Crystal	Symmetry	System	Theory	Remark	Electron affinity (EA) [eV]	experimental value
FNSr₂	-	slab cut parallel to the (112̄0) plane, ≈8-Å-thick layer, film plane {110} in the underlying cubic frame	PBEsol	-	1.8	-
Al₅As₃PSb (112̄0) surface	R3m	slab thickness = 8.1 Å	PBE+D3(BJ)	-	4.2	-
AlAs₃Ga₂ (010) surface	Cmc2₁	slab thickness = 10.4 Å	LDA	-	4.1	-
wurtzite AsIn (101̄0) surface	P6₃mc	slab thickness = 3.7 Å	WC	-	3.6	AsIn (cubic, F-43m): electron affinity = 4.9 eV
COW₂ (112̄0) surface	P3m1	slab thickness = 7.3 Å	r2SCAN	-	4.4	-
LiRbS (100) surface	P4/nmm	slab thickness = 8.7 Å	HSE06@PBE	-	1.3	-
HgZnS2	P63mc	(10-10) surface, 3.4 Å film	PBEsol	-	4.1	-
CuPt-ordered As₂GaIn (112̄0) surface	R3m	slab thickness = 6.2 Å	r2SCAN	-	4.6	-
2H-S₂Sn	-	two-dimensional structure, 4 ML	optB88-vdW	-	5.5	S2Sn (P-3m1): electron affinity = 4.16 eV (single crystal, 300 K, slight surface contamination, possible band bending, XPS and IPES)
Cd₂STe (112̄0) surface	R3m	slab thickness = 6.7 Å	rSCAN	-	4.0	-
AlBN₂	-	slab cut parallel to the (112̄0) plane, thickness ≈ 8 Å, indexed as {110} in the underlying cubic cell, Sb substituted for the outermost Al	r2SCAN	-	2.4	-
P	-	Sb substituting for P in a sheet, 1 in 32	r2SCAN+rVV10	doubtful	4.4	-
orthorhombic GeSe	-	two-dimensional structure, 2 ML	PBE0@PBE	-	3.1	GeSe (Pnma): electron affinity = 4.27 eV (ionisation energy less the band gap)
GeBiSbSe4	R3m	sheet, 1 layer	rev-vdW-DF2	doubtful	5.1	-
AlGaPSb (112̄0) surface	P3m1	slab thickness = 4.1 Å	revPBE	-	3.7	-
Ga3As2Sb	P3m1	(11-20) surface, 4.1 Å film	PBE+D3(BJ)	-	3.8	-